Simulation summary

compound	symmetry	system	theory	result	measured
SnF3	Fm-3m, cubic	-	r²SCAN+rVV10	magnetic moment 0.00 μB/atom	-
ThRhH6	R-3m, rhombohedral	-	DFT-PBEsol	lowest optical vibration at Γ 91 cm⁻¹; highest vibration at Γ, without the longitudinal shift 1753 cm⁻¹	-
AgScIn2Br6	Fm-3m, cubic	-	DFT (r2SCAN)	formation energy -1.13 eV/atom	-
Li2PdPt	P-6m2, hexagonal	-	r²SCAN+rVV10	magnetic moment 0.00 μB/atom	-
BaUO2Br6	P1	window: 200 232	DFT-PBEsol	strongest infrared line between 200 and 232 cm⁻¹ 226 cm⁻¹; strength of the strongest infrared line between 200 and 232 cm⁻¹ 79 km/mol per formula unit; strength per volume of all the infrared lines between 200 and 232 cm⁻¹ 0.24 km/mol per Å³; share of the strongest infrared line between 200 and 232 cm⁻¹ in the strength of all 4 %; highest vibration at Γ, without the longitudinal shift 835 cm⁻¹	-
BaCu2P4	Fddd, orthorhombic	-	r²SCAN+rVV10	formation energy -0.59 eV/atom	-
ReAlSi	P4/nmm	-	r²SCAN+rVV10	density-of-states mass of the electrons 1.58 mₑ; electron mass in the lightest direction 0.32 mₑ; electron mass in the heaviest direction 0.76 mₑ; electrons' distance to the next band at their edge 1.89 eV; density-of-states mass of the holes 0.96 mₑ; hole mass in the lightest direction 0.25 mₑ	-
Rh2Al9	P21/c, monoclinic	-	DFT (r2SCAN)	volume 15.9 Å³/atom	volume 16.11 Å³/atom (diffraction)
LiBH4	I-4, tetragonal	-	r²SCAN+rVV10	formation energy -0.35 eV/atom	LiBH4 (Pnma): formation enthalpy -190.8 kJ/mol (298 K)
PdSbSe	P213, cubic	-	isotropic Eliashberg theory in PBEsol	superconducting temperature by isotropic Eliashberg theory 0.1 K	PdSbSe (phase not stated): superconducting temperature 1 K
NaNdTi2O6	P-1, triclinic	-	DFT (r2SCAN)	volume 11.4 Å³/atom	-
Ti2ReGe2	P4/mbm	no spin	DFT (r2SCAN)	volume 15.2 Å³/atom	-
MgCd2As2	P-3m1	-	hybrid DFT (HSE06)	computed band gap 0.52 eV	-
Tl2InGaTe4	I-42m	-	hybrid DFT (HSE06)	computed band gap 0.93 eV	Tl2InGaTe4 (alloy, I4/mcm): band gap 0.88 eV (photocurrent spectrum)
α-SnS	Pnma	-	G₀W₀@r²SCAN	least direct gap by G0W0 from r2SCAN 1.49 eV; excess of the least direct gap over the band gap by G0W0 from r2SCAN 0.20 eV	smallest direct gap 1.3 eV (orthorhombic)
KAuTe	Pmma, orthorhombic	-	DFT (r2SCAN)	density 5.52 g/cm³; energy above competing phases 11 meV/atom; cohesive energy 2.94 eV/atom	-
FrTaB2O6	Pmn21, orthorhombic	-	DFT (r2SCAN)	formation energy -2.77 eV/atom	-
TcH	P63/mmc	-	anisotropic Eliashberg theory in PBEsol	superconducting temperature by anisotropic Eliashberg theory 0.4 K	-
NaBeF3	P212121, orthorhombic	-	r²SCAN+rVV10	density 2.61 g/cm³; energy above competing phases 24 meV/atom; cohesive energy 4.87 eV/atom	-
LaNiO3	R-3c, rhombohedral	-	DFT (r2SCAN)	largest atomic moment 0.98 μB; magnetisation 0.21 T; size of the spin polarisation at Fermi level 100 %; lead of parallel spins over the best other order 13 meV per magnetic atom	-
NaGaS2	Pna21, orthorhombic	-	DFT (r2SCAN)	density 2.82 g/cm³; energy above competing phases 10 meV/atom; cohesive energy 3.58 eV/atom	-
SnAsBr	P21/m, monoclinic	-	r²SCAN+rVV10	density 5.50 g/cm³; cohesive energy 2.94 eV/atom; states at Fermi level 0.25 per eV per atom	-
KNaCdO2	C2/c, monoclinic	-	DD-r²SCANH with spin-orbit coupling	computed band gap 3.84 eV	-
Li3BiBrCl5	P1, triclinic	-	DFT (r2SCAN)	largest coupling of a longitudinal thickness vibration 11.9 %; largest longitudinal piezoelectric strain coefficient 34.3 pC/N; largest longitudinal piezoelectric stress coefficient 0.78 C/m²; largest longitudinal piezoelectric voltage coefficient 219.1 mV m/N; hydrostatic piezoelectric coefficient 20.9 pC/N; largest piezoelectric shear coefficient 47.2 pC/N	-